DFT results

Formula; Space group; Case; Functional; Volume [A^3/atom]; lab value
Hf4C3O; R-3m; -; PBEsol; 12.2; -
MnNiSn; Cmcm; -; PET-OMat-S (machine-learned potential); 15.2; -
Pd5Bi; Cmme; +1.5% uniaxial deformation along [100]; PET-OMat-S (machine-learned potential); 16.9; -
Cu2ZnSnS4; Aem2; -; r2SCAN; 20.1; Cu2ZnSnS4 (I-4): volume = 20.02 Å³/atom (293 K, diffraction)